Simulation summary

Calculations on BaSrP2O7 in Cmc21 with a calculation of Ce³⁺'s light (PBEsol ΔSCF and a learned potential's force constants) yield a width of each of Ce³⁺'s two emission bands at 300 K of 218 meV.

With DFT (LDA), we obtain for ClGaSe3Zn2 in P1 a density of 4.93 g/cm³.

With PBE phonon scattering with HSE06-matched bands in an energy-diffusion equation, we obtain for 1e15 cm⁻³ doped Al4AsSb3 of thickness 1.4 µm an electrons' drift velocity at breakdown of 0.525 10⁷ cm/s.

With r2SCAN+rVV10, we obtain for ThZr3Bi in I4/mmm a net moment of 0.00 μB/atom.

Calculations on the L12 Pt3Y(110) surface with DFT-PBE yield a work function of 4.31 eV.

Calculations on Au2Ge2Rb in Cmcm with DFT-PBE yield a volume of 27.9 Å³/atom.

Calculations on co-doped GeSi alloy (Si fraction: 42%, Ga doping: 10^20.2/cm³, Sn doping: 10^20/cm³, growth conditions: 900 °C and 10^0 bar hydrogen) with HSE (25% exact exchange in Si, 33% in Ge) yield an acceptor level of 0.0273 eV.

With DFT (r2SCAN), we obtain for ilmenite-type TiSnO3 in R-3 an electronic permittivity by r2SCAN of 5.75.

With DFT (r2SCAN), we obtain for TiAs2O7 in C2 an energy of formation of -1.89 eV/atom.

Calculations on GeHgO3 in R-3 with r2SCAN+rVV10 yield an energy of formation of -1.26 eV/atom.

With hybrid DFT (HSE06), we obtain for brucite (H2MgO2) a theoretical least direct gap of 6.45 eV.

With Quantum ESPRESSO (PBE, equivalent core), we obtain for the H–Si–NH–Si(O)–H surface dimer strained by −1% a N 1s shift of -0.33 eV.